Hf6NiSb2 [P-62m] by DFT-LDA => formation energy -0.55 eV/atom
Mg2Zn3Se5 [R3m] by DFT (PBE) => formation energy -0.92 eV/atom
CaZnGe [P63/mmc] by r2SCAN meta-GGA => formation energy -0.62 eV/atom
K3Pd6B2 [R-3m] by r2SCAN meta-GGA => formation energy -0.17 eV/atom
LiYAl6 [Fm-3m] by r2SCAN meta-GGA => formation energy -0.22 eV/atom
K2Na(BF4)3 [C2] by r2SCAN+rVV10 => formation energy -3.21 eV/atom
NaBrO2 [C2/c] by r2SCAN meta-GGA => formation energy -0.64 eV/atom
Li2Mg2HgCd5 [P21/m] by r2SCAN meta-GGA => formation energy -0.20 eV/atom
Cu3Au-type PtCu3 by r2SCAN meta-GGA => formation energy -0.16 eV/atom [experiment: formation enthalpy = -43.2 kJ/mol]
ThVN3 [Ima2] by r2SCAN meta-GGA => formation energy -1.49 eV/atom
Ti4Tc [I4/m] by r2SCAN meta-GGA => formation energy -0.25 eV/atom
CsInH4 [I41/amd] by r2SCAN+rVV10 => formation energy -0.15 eV/atom
LiHgAlF6 [P-31c] by r2SCAN meta-GGA => formation energy -2.97 eV/atom
Li4BaZn [P-3m1] by r2SCAN meta-GGA => formation energy -0.02 eV/atom
BaY2Si3O10 [P21/m] by r2SCAN meta-GGA => formation energy -3.44 eV/atom
BaRhIrP2 [P3121] by r2SCAN meta-GGA => formation energy -1.02 eV/atom
cuprite (Cu2O) by optB86b-vdW => formation energy -0.47 eV/atom [experiment: formation enthalpy = -168.6 kJ/mol (cubic)]
Zr5Ir3P [P63/mcm] by r2SCAN meta-GGA => formation energy -0.94 eV/atom
TaPdAu [Pnma] by r2SCAN meta-GGA => formation energy -0.32 eV/atom
La2O2(CN2) [Fmm2] by r2SCAN meta-GGA => formation energy -2.27 eV/atom
Ca2C6P [P-3m1] by r2SCAN+rVV10 => formation energy -0.46 eV/atom
LuCo2B2 [I4/mmm] by r2SCAN meta-GGA => formation energy -0.54 eV/atom
RbKSe [Pnma] by r2SCAN+rVV10 => formation energy -1.30 eV/atom
CaTm2S4 [Pnma] by r2SCAN meta-GGA => formation energy -2.43 eV/atom